Pb3CdSe4 (C2/m) (-1.5% biaxial strain in the (010) plane) was studied in LDA, where its theoretical E_g (direct) equals 0.734 eV. Within r²SCAN, tetragonal perovskite BaTiO3 (-0.8% biaxial strain in the (110) plane) is found to have a theoretical E_g (direct) of 2.619 eV. In the lab, unstrained BaTiO3 (tetragonal, P4mm) shows a smallest direct gap of 3.13 eV (single crystal, 298 K, from k^2 extrapolation, optical absorption edge). Within LDA, ZnAl2SeTe3 (P1) (-2.25% uniaxial strain along [001], other dimensions held) is found to have a theoretical E_g (direct) of 1.496 eV. Mg2ZrTiO6 (C2/m) was studied in HSE, where its theoretical E_g (direct) equals 3.830 eV. Within HSE, Tl2HSBr (P21/m) (+2% uniaxial strain along [100], other dimensions held) is found to have a theoretical E_g (direct) of 2.549 eV. Within WC, CaMgSe2 (R-3m) is found to have a theoretical E_g (direct) of 2.523 eV. Ca4N2ClI (R-3m) was studied in DD-RSH-CAM+SOC, where its theoretical E_g (direct) equals 3.794 eV. Within revPBE0, Na2La4Ta2S11O (P1) is found to have a theoretical E_g (direct) of 3.154 eV. ScCuO2 (P-421m) was studied in evGW0@r2SCAN, where its theoretical E_g (direct) equals 1.951 eV. Experimentally, ScCuO2 (3-layer polytype, R-3m) has an optical gap of 3.88 eV (powder, UV-vis absorption spectra). Within r2SCAN+D4, pyrite-type SiO2 (at 6 GPa) is found to have a theoretical E_g (direct) of 5.755 eV. Experiment gives SiO2 (P42/mnm) at ambient pressure an optical gap of 8.75 eV (single crystal, 290 K, optical absorption threshold). Within r²SCAN, LuSc3O6 (R3) is found to have a theoretical E_g (direct) of 4.901 eV. B5N4P (I-4) (+2.4% uniaxial strain along [001]) was studied in GGA-PBEsol, where its theoretical E_g (direct) equals 3.238 eV. SbGaO3 (Pcca) was studied in HSE, where its theoretical E_g (direct) equals 2.706 eV. Within TPSSh, FeSi-type RuSi (P213) (-0.5% uniaxial strain along [110]) is found to have a theoretical E_g (direct) of 0.794 eV. In the lab, unstrained RuSi (P213) shows a band gap of 0.26 eV (electrical transport). Li2InAsS4 (I-42m) was studied in LDA, where its theoretical E_g (direct) equals 0.657 eV. ScInS2 (R-3m) (-1.5% biaxial strain in the (0001) plane) was studied in SCAN0, where its theoretical E_g (direct) equals 3.204 eV.